Calculated properties

| Crystal | Symmetry | measured | Theory | Remark | Calculated bandgap energy [eV] |
|---|---|---|---|---|---|
| triclinic CaSb3 | P-1, no. 2 | - | r2SCAN | - | 0.00 |
| monoclinic Ti2VO5 | C2/c, no. 15 | - | HSE06 | - | 0.93 |
| orthorhombic ZnInON | Pmc21, no. 26 | - | HSE06 | - | 1.10 |
| Ca5Si7 | Cmcm | - | vdW-DF-cx | - | 0.00 |
| orthorhombic SmMg2Ga4 | Immm, no. 71 | - | r2SCAN | 4f levels left out | 0.00 |
| orthorhombic MgCrO4 (magnesium chromate) | Cmcm, no. 63 | - | HSE06 with spin-orbit coupling | - | 3.78 |
| tetragonal YSbTe | P4/nmm, no. 129 | - | r²SCAN+rVV10 | - | 0.00 |
| rhombohedral ordered Hg0.5Zn0.5S | R3m, no. 160 | - | HSE06+D3 | - | 1.49 |
| MgHgZn2Te4 | I-42m | - | TASK | - | 2.15 |
| orthorhombic Ba5Al6O14 | Cmc21, no. 36 | - | HSE06 | - | 5.43 |
| orthorhombic CdBeS2 | Pna21, no. 33 | - | r²SCANh | - | 3.66 |
| hexagonal LuTa7O19 | P-6c2, no. 188 | - | DD-r²SCANH with spin-orbit coupling | - | 5.30 |
| cubic Co4MnS8 | F-43m, no. 216 | - | HSE06 | - | 0.00 |
| trigonal In2TeO6 (indium tellurate) | P321, no. 150 | - | HSE06 | - | 3.17 |
| GaAl2N3 | Cm | GaAl2N3 (alloy, P63mc): band gap = 4.87 eV (film, optical transmittance and reflectance) | an optimally tuned hybrid with spin-orbit coupling | - | 5.32 |
| monoclinic CdZn2Te3 | Cc, no. 9 | - | HSE06 | - | 2.01 |
| rhombohedral Ba2CaC6O6N6 | R-3, no. 148 | - | HSE06+D3 | - | 6.08 |
| orthorhombic Ca5Ga2As6 | Pbam, no. 55 | - | an optimally tuned hybrid with spin-orbit coupling | - | 0.80 |
| tetragonal Y3Si2 | P4/mbm, no. 127 | - | r²SCAN+rVV10 | - | 0.00 |
| BaSi2O5 | C2/c | - | HSE06 | - | 6.57 |
| rhombohedral SnP3 (tin triphosphide) | R-3m, no. 166 | - | PBEsol | - | 0.00 |
| cubic Au4(SO4)Te | P213, no. 198 | - | DD-r²SCANH with spin-orbit coupling | - | 1.11 |
| (XeF2)(N2O4) | P-1 | - | HSE06 | - | 3.91 |
| Cs4MgF6 | R-3c | - | r²SCAN+rVV10 | - | 5.96 |